First-principles data

Bi1 Cu1 I6 K2 (#225) / DFT-PBE (remark: doubtful: it includes the strain energy of another functional's geometry) / formation energy: -0.84 eV atom⁻¹
Na1 O3 Ta1 (#161) / DFT-PBE / conduction-band effective mass: 0.56 m_e
ordered GeS$_{0.5}$Te$_{0.5}$ (#8), +2.4% axial strain along [100] at fixed cross-section / rev-vdW-DF2 / strain energy per atom: 2.010 meV/atom / σ (uniaxial, tension positive): 1.008 GPa
C1 Hf2 N1 (#123) / DFT-r2SCAN / volume: 11.9 Å³ per atom
Cr3 O6 Ti1 (#146), sheared by +3% between the [1$\bar{1}$00] and [0001] axes / DFT (LDA) / net magnetic moment μ: 0.20 Bohr magnetons per atom
Ge2SSe (P21/c) / LDA (VWN) / conduction-band effective mass: 0.25 m_e
Ni1 Si2 Zr1 (#31), uniaxial [001] strain of +3% / DFT-PBE / near-Fermi-level density of states (DOS, window half-width ≈ 0.2 eV): 0.332 states/eV per atom / strain energy per atom: 5.904 meV/atom / σ (uniaxial, tension positive): 3.804 GPa
Au3Fe (C2/m) / DFT-PBEsol / formation energy: 0.13 eV atom⁻¹
δ-MoN (P63mc), -1% biaxial strain in the (0001) plane / DFT (LDA) / ε$_{zz}$ (z normal to the (0001) plane): 0.632 %
ordered In$_{0.5}$Ga$_{0.5}$S$_{0.25}$Se$_{0.75}$ (#156), biaxially strained by -2% in the (0001) plane / optB88-vdW / calculated band gap E$_g$: 0.84 eV
Ba2 O9 Sr1 Ti3 (#8), biaxially strained by +1% in the (001) plane / DFT-PBEsol / calculated direct gap E$_g$,dir: 2.420 eV
Ru7Pt (P4/mmm) / PET-OMat-S (machine-learned potential) (remark: without LO-TO splitting) / highest phonon wavenumber at q = 0 (without LO–TO splitting): 192 cm-1
Co2 Fe1 Mn1 Ni2 Pt2 (#123), biaxially strained by +1.2% in the (001) plane / DFT-PBE / net magnetic moment μ: 1.39 Bohr magnetons per atom
Li2PbSn (P4/mmm) / DFT-PBE / unit-cell parameter a: 4.967 Å / lattice parameter c: 3.502 Å / density ρ: 6.530 g/cm³ / average nearest-neighbor distance: 3.039 Å
Hg6 Lu1 Y1 (#166) / rVV10 / near-Fermi-level density of states (DOS, window half-width ≈ 0.2 eV): 0.386 states/eV per atom
PbSi4C5 (R3m) / GFN1-xTB (tight binding) / lowest zone-centre optic mode frequency (negative when imaginary): 78.59 cm-1
Ge1 Mg1 O3 (#155), biaxially strained by -1.2% in the (0001) plane / DFT-PBEsol / calculated direct gap E$_g$,dir: 3.182 eV; vs experimental value: unstrained Ge1 Mg1 O3 (Pbca): optical gap = 5.68 eV (polycrystal, 295 K, diffuse reflectance)
ordered InTe$_{0.5}$Se$_{0.25}$S$_{0.25}$ (#156) / PBE+D3(BJ) (remark: doubtful: the gap is so narrow that the bands may be inverted) / harmonic average of the effective mass of holes over crystal directions: 0.091 m_e
ordered Al$_{1.5}$Ga$_{0.5}$O$_3$ (#146), +2% biaxial (0001) strain at constant perpendicular cell length / PET-OMat-S (machine-learned potential) / strain energy per atom: 12.41 meV/atom / mean in-plane stress σ$_∥$ (positive = tensile): 10.48 GPa
Cr1 N3 Sr2 (#2), P = 3 GPa / DFT-PBEsol (remark: doubtful) / harmonic average of the effective mass of holes over crystal directions: 1.554 m_e
Li4Sr (P63/mmc), +1.2% uniaxial strain along [0001] / PET-OMat-S (machine-learned potential) / strain energy per atom: 0.204 meV/atom / σ (uniaxial, tension positive): 0.203 GPa
ordered In$_{0.2}$Ga$_{0.6}$Al$_{0.2}$P (#44) / r2SCAN+D3(BJ) / calculated direct gap E$_g$,dir: 1.824 eV
ZrC (R3m) / DFT-PBE / volume: 16.4 Å³ per atom; vs experimental value: ZrC (Fm-3m): volume = 12.98 Å³/atom (298 K, diffraction)
Mo1 S2 (#11) / DFT-HSE06 / calculated band gap E$_g$: 0.00 eV
ordered PbZr$_{0.5}$Ti$_{0.5}$O$_3$ (#38) / DFT (LDA) / harmonic average of the effective mass of holes over crystal directions: 0.529 m_e
Au1 Sb1 Sn8 (#21), biaxially strained by +0.75% in the (001) plane / DFT-PBEsol / volume: 27.5 Å³ per atom
NaCr3Fe2O8 (R-3m) / PBE+U / unit-cell parameter a: 6.005 Å / lattice parameter c: 14.80 Å
ordered ScIn$_{0.5}$Ga$_{0.5}$O$_3$ (#187) / rSCAN / formation energy: -2.85 eV atom⁻¹
Cr1 O6 Sr2 Zr1 (#123) / PET-OMat-S (machine-learned potential) (remark: without LO-TO splitting) / highest phonon wavenumber at q = 0 (without LO–TO splitting): 759 cm-1
Al2 O6 Pb1 Ti1 (#164) / PBE+D3(BJ) / near-Fermi-level density of states (DOS, window half-width ≈ 0.2 eV): 0.424 states/eV per atom
Ge2 Nb1 Ni1 Si2 (#5), P = 10 GPa / DFT-PBEsol / near-Fermi-level density of states (DOS, window half-width ≈ 0.2 eV): 0.655 states/eV per atom
Li1 O5 Si1 V1 (#11) / PBE+U / net magnetic moment μ: 0.00 Bohr magnetons per atom